DFT results

| Crystal | Symmetry | Case | Method | Volume [Å³/atom] | experimental value |
|---|---|---|---|---|---|
| MnP-type PtGe | - | - | PET-MAD-S 1.6 (machine-learned potential) | 16.4 | volume 16.08 Å³/atom (diffraction) |
| MgZn4S3Se2 | R3m | +2.4% uniaxial strain along [1-100] | PBEsol | 21.3 | - |
| Cu₂ZnSiSSe₃ | Cm, monoclinic | -0.8% biaxial strain in the (001) plane | PET-OMat-S+D3(BJ) (machine-learned potential) | 19.9 | - |
| ordered Mo₀.₅W₀.₅TiSiGe₃ | C2, monoclinic | - | r2SCAN | 15.0 | - |
| ZnSnTeO6 | P312 | - | PBEsol | 11.7 | - |
| Sc₂SeTe₂ | R3̄m, rhombohedral | - | LDA | 25.4 | - |
| V₂CGe MAX phase | - | - | LDA | 11.4 | - |
| Zr₂N | I4₁/amd, tetragonal | +1.5% biaxial strain in the (001) plane | mBEEF | 16.5 | - |
| Ti₅VC₆ | P3̄m1, trigonal | - | PET-OMat-S (machine-learned potential) | 10.0 | - |
| ordered Ta₀.₅Nb₀.₅Ge₀.₅Si₁.₅ | P4mm, tetragonal | - | HSE06 | 14.9 | - |
| WMo₂Se₂Te₄ | P3m1, trigonal | +1% biaxial strain in the (0001) plane | r2SCAN+rVV10 | 25.0 | - |
| MgMoBr6 | R-3 | - | r2SCAN | 27.4 | - |
| Cs₂SeI₄ | I4/mmm, tetragonal | -1.5% biaxial strain in the (001) plane | TM | 49.1 | - |
| ordered Rb₀.₅K₀.₅CdSb | P3̄m1, trigonal | - | BEEF-vdW | 38.5 | - |
| TiSnO₄ | Cmmm, orthorhombic | - | PET-MAD-S 1.6+D3(BJ) (machine-learned potential) | 11.2 | - |
| Pd₃In₂ | P3̄m1, trigonal | - | PBEsol | 18.5 | - |
| NaLi₂BiI₆ | R3, rhombohedral | - | AM05 | 35.9 | - |
| ordered InP₀.₇₅Sb₀.₂₅ | R3m, rhombohedral | - | PBEsol | 27.5 | - |
| SrYSn4 | I-4m2 | - | r2SCAN | 30.6 | - |
| ordered YAl₀.₇₅Ga₀.₂₅O₃ | P1̄, triclinic | - | SevenNet-0 (machine-learned potential) | 10.7 | - |
| ZnO | P4₂/mmc, tetragonal | - | r2SCAN | 11.8 | ZnO (P63mc): volume 11.90 Å³/atom (298 K, diffraction) |
| BeZn₃Se₂Te₂ | Pmm2, orthorhombic | - | vdW-DF3-opt2 | 24.1 | - |
| MgCu4Tl | F-43m | - | HSE06 | 15.1 | - |
| LaNiAl | P6̄2m, hexagonal | - | r2SCAN | 20.1 | - |
| Ti₃Te | Pm3̄n, cubic | - | OFR2 | 17.1 | - |
| NiCuS₂ | P4̄m2, tetragonal | - | rev-vdW-DF2 | 16.7 | - |
| Cs₂SN₂ | R3̄m, rhombohedral | - | WC | 27.6 | - |
| CaMg | Pm3̄m, cubic | - | r2SCAN+rVV10 | 31.1 | - |
| MgY3O | Pm-3m | - | r2SCAN | 22.6 | - |
| Sc₈CoIr | P1̄, triclinic | - | HSE06 | 21.4 | - |
| C15 LaPt2 | Fd-3m | - | rVV10 | 21.0 | volume 19.43 Å³/atom (diffraction) |
| Sr₂PdAgP₂ | P6̄m2, hexagonal | - | PET-OMat-S (machine-learned potential) | 23.1 | - |